{"compound": "triclinic Li4GeO4", "space_group": "P-1, triclinic", "method": "HSE06 hybrid DFT", "calculated Eg^dir [eV]": 5.00}
{"compound": "hexagonal LaF3 (lanthanum fluoride)", "space_group": "P6_3/mmc, hexagonal", "lab value": "LaF3 (P-3c1): band gap 9.7 eV", "method": "HSE06 hybrid DFT", "calculated Eg^dir [eV]": 9.49}
{"compound": "AlO(OH)", "space_group": "Cmc21", "lab value": "AlO(OH) (phase not stated): density 3.06 g/cm³ (made by steam hydration of Al2O3; neither diaspore nor boehmite)", "method": "PBE0", "calculated Eg^dir [eV]": 7.98, "density ρ [g/cm³]": 3.10, "energy relative to competing phases [meV per atom]": -23}
{"compound": "orthorhombic PbHfO3 (lead hafnium oxide)", "space_group": "Pna2_1, orthorhombic", "lab value": "PbHfO3 (perovskite, Pbam): band gap 3.4 eV (optical measurement)", "method": "DFT (PBE)", "calculated Eg^dir [eV]": 2.85}
{"compound": "Sr2BiFeO6", "space_group": "P21/c", "method": "r2SCAN meta-GGA", "calculated Eg^dir [eV]": 0.66}
{"compound": "monoclinic CsMn3O6 (cesium manganese oxide)", "space_group": "Cm, monoclinic", "method": "r2SCAN meta-GGA", "calculated Eg^dir [eV]": 0.65}
{"compound": "monoclinic Sr2Ni3Sb2O12", "space_group": "C2/m, monoclinic", "method": "r2SCAN meta-GGA", "calculated Eg^dir [eV]": 1.08}
{"compound": "monoclinic Sr2IrNbO6 (strontium iridium niobium oxide)", "space_group": "C2/m, monoclinic", "method": "HSE06 hybrid DFT", "calculated Eg^dir [eV]": 2.76}
{"compound": "rhombohedral Cs3Au3As2 (cesium gold arsenide)", "space_group": "R-3m, rhombohedral", "method": "DFT (PBE)", "calculated Eg^dir [eV]": 1.34}
{"compound": "rhombohedral Mn2ScNbO6 (manganese scandium niobium oxide)", "space_group": "R3, rhombohedral", "method": "r²SCAN+U", "calculated Eg^dir [eV]": 2.79}
{"compound": "cubic intermetallic MgTiIrAl", "space_group": "F-43m, cubic", "method": "HSE06 hybrid DFT", "calculated Eg^dir [eV]": 1.82}
{"compound": "monoclinic WTcCl7 (tungsten technetium chloride)", "space_group": "C2/m, monoclinic", "method": "r²SCAN+U", "calculated Eg^dir [eV]": 1.74}